Calculated properties

## hexagonal VC in P6_3/mmc, initially wurtzite
r2SCAN meta-GGA results
density of states at the Fermi energy: 0.639 states/eV per atom
⟨vF⟩: 3.897 10⁵ m/s

## orthorhombic ordered NiGe0.5Si0.5 in Pmc2_1, [100] axis strained uniaxially by -3.6%
RPBE results
density of states at the Fermi energy: 0.314 states/eV per atom

## trigonal MnWSb2 in P-3m1, at p = 4.5 GPa
DFT (PBE) results
remark: doubtful: the k-mesh, or the interpolation on it, may be too coarse
density of states at the Fermi energy: 0.774 states/eV per atom
⟨vF⟩: 3.063 10⁵ m/s
electron spin polarization in an energy window around EF: -40.52 %

## bcc Fe in Im-3m
revTPSS results
density of states at the Fermi energy: 0.936 states/eV per atom
⟨vF⟩: 4.243 10⁵ m/s
electron spin polarization in an energy window around EF: 50.09 %
Hill shear modulus: 99.19 GPa
Hill-averaged Young's modulus: 259.7 GPa
stiffness matrix element C11: 328.1 GPa
experiment: shear modulus 78 GPa (polycrystal, 300 K), Young's modulus 210 GPa (99% Fe), C11 237 GPa (α, bcc, single crystal, 298 K)

## HfTaNi2 in P4/mmm
r2SCAN meta-GGA results
density of states at the Fermi energy: 0.939 states/eV per atom
⟨vF⟩: 3.612 10⁵ m/s

## RuNiGa2 in P4/mmm
DFT (PBEsol) results
density of states at the Fermi energy: 0.341 states/eV per atom
⟨vF⟩: 5.533 10⁵ m/s

## orthorhombic CsRbFe4As4 in Cmmm, -1.2% (100) biaxial strain
DFT (PBE) results
density of states at the Fermi energy: 0.852 states/eV per atom
electron spin polarization in an energy window around EF: -71.03 %
largest local spin magnetic moment μ_spin: 0.947 μ_B
ΔE vs. the undeformed cell: 1.886 meV atom⁻¹
⟨σ∥⟩ (tension positive): -1.216 GPa

## trigonal Cu2CdSnS4 in P-3m1, at p = 5 GPa
r2SCAN meta-GGA results
remark: doubtful
density of states at the Fermi energy: 0.540 states/eV per atom

## ReSSe, two-dimensional (2D) nanosheet, cell parameters taken from WSSe
DFT (PBE) results
density of states at the Fermi energy: 1.216 states/eV per atom

## orthorhombic HfZrN in Cmmm
rev-vdW-DF2 results
density of states at the Fermi energy: 0.473 states/eV per atom

## trigonal WVS2Se2 in P3m1
vdW-DF2 results
density of states at the Fermi energy: 0.229 states/eV per atom
electron spin polarization in an energy window around EF: -75.47 %
largest local spin magnetic moment μ_spin: 0.955 μ_B

## tetragonal CdGeSe2 in I4/mcm
rev-vdW-DF2 results
density of states at the Fermi energy: 0.440 states/eV per atom

## trigonal NbWS3Se in P3m1
DFT-LDA results
density of states at the Fermi energy: 0.453 states/eV per atom

## tetragonal Mn6AuGaC2 in P4/mmm, +1% (100) biaxial strain
DFT (PBE) results
density of states at the Fermi energy: 0.611 states/eV per atom
electron spin polarization in an energy window around EF: -53.02 %
largest local spin magnetic moment μ_spin: 2.724 μ_B
ΔE vs. the undeformed cell: 2.105 meV atom⁻¹
⟨σ∥⟩ (tension positive): 2.833 GPa

## WTaS2Te2 in P3m1
r2SCAN+rVV10 results
density of states at the Fermi energy: 0.715 states/eV per atom

## orthorhombic VNiCu in Imm2
vdW-DF-cx results
density of states at the Fermi energy: 0.667 states/eV per atom
⟨vF⟩: 3.609 10⁵ m/s

## trigonal Ir2TlPb2 in P-3m1, [0001] axis strained uniaxially by +1.2%
DFT (PBEsol) results
density of states at the Fermi energy: 0.336 states/eV per atom
ΔE vs. the undeformed cell: 0.496 meV atom⁻¹
σ (uniaxial, tension positive): 0.684 GPa

## hexagonal LiGa2 in P6/mmm
DFT (PBEsol) results
remark: doubtful
density of states at the Fermi energy: 0.319 states/eV per atom
⟨vF⟩: 9.103 10⁵ m/s

## WC-type MoN in P-6m2
DFT (PBE) results
density of states at the Fermi energy: 0.552 states/eV per atom
⟨vF⟩: 6.245 10⁵ m/s

## hexagonal VBN2 in P-6m2
DFT-LDA results
remark: not the ground state; doubtful: it relaxed to a cell whose proportions differ from the given one's by over 8%
density of states at the Fermi energy: 0.749 states/eV per atom
⟨vF⟩: 3.310 10⁵ m/s
largest local spin magnetic moment μ_spin: 0.000 μ_B

## Mo2Co3Pd3 in Pmmm
DFT (PBEsol) results
density of states at the Fermi energy: 1.228 states/eV per atom
electron spin polarization in an energy window around EF: 21.19 %
largest local spin magnetic moment μ_spin: 0.680 μ_B

## hexagonal ordered Sn0.5Ge0.5 in P6_3mc, at p = 0.5 GPa
r2SCAN meta-GGA results
density of states at the Fermi energy: 0.008 states/eV per atom

## cubic K2WCl6 in Fm-3m, at p = 1 GPa
DFT (PBE) results
density of states at the Fermi energy: 1.387 states/eV per atom

## HfMoP2 in Imm2, -2.4% uniaxial strain along [100]
DFT (PBE) results
density of states at the Fermi energy: 0.170 states/eV per atom
⟨vF⟩: 3.231 10⁵ m/s
ΔE vs. the undeformed cell: 6.591 meV atom⁻¹
σ (uniaxial, tension positive): -5.315 GPa

## orthorhombic CoB in Cmcm
PW91 results
density of states at the Fermi energy: 0.346 states/eV per atom
⟨vF⟩: 3.187 10⁵ m/s

## TaSe2, two-dimensional (2D) nanosheet, cell parameters taken from TaS2
DFT-LDA results
density of states at the Fermi energy: 0.731 states/eV per atom

## trigonal Ge2ScGaTe5 in P3m1
rVV10 results
density of states at the Fermi energy: 0.434 states/eV per atom

## tetragonal Ca2TiMnO6 in P4/mmm
DFT (PBE) results
remark: not the ground state
density of states at the Fermi energy: 0.061 states/eV per atom
electron spin polarization in an energy window around EF: 91.16 %
largest local spin magnetic moment μ_spin: 2.557 μ_B

## SrPbZrRuO6 in I-4
vdW-DF-C09 results
density of states at the Fermi energy: 0.286 states/eV per atom
electron spin polarization in an energy window around EF: -99.35 %
largest local spin magnetic moment μ_spin: 1.306 μ_B

## TiTa in Cmmm, -2.4% uniaxial strain along [100], other dimensions held
revPBE results
density of states at the Fermi energy: 1.766 states/eV per atom
⟨vF⟩: 3.600 10⁵ m/s
ΔE vs. the undeformed cell: 6.116 meV atom⁻¹
σ (uniaxial, tension positive): -4.625 GPa

## InAg3O2 in R-3m
DFT (PBEsol) results
remark: doubtful: it relaxed to a cell whose proportions differ from the given one's by over 8%
density of states at the Fermi energy: 0.149 states/eV per atom

## NiBi4 in P4/nbm
r2SCAN meta-GGA results
density of states at the Fermi energy: 0.458 states/eV per atom